DFT results

α-quartz SiO₂ (P3₁21, #152); PBEsol; calculated direct band gap 5.991 eV [lab value: SiO2 (P42/mnm): optical gap = 8.75 eV (single crystal, 290 K, optical absorption threshold)]
Sr3V2O8 (R-3m), +1.5% biaxial strain in the (0001) plane; B1WC; calculated direct band gap 5.363 eV [lab value: unstrained Sr3V2O8 (R-3m): optical gap = 3.75 eV (powder, diffuse reflectance edge)]
Ga₈B₄AsPSb₁₀ (Cm, #8); HSE06; calculated direct band gap 0.170 eV
C₄H₅N₃O₂ (P1, #1), uniaxially strained by -1% along [010]; HSE06+D3; calculated direct band gap 3.365 eV; hole effective mass m_h* harmonically averaged over directions 1.601 m₀; strain energy per atom 0.293 meV per atom; longitudinal stress in uniaxial tension (+) or compression (−) -0.347 GPa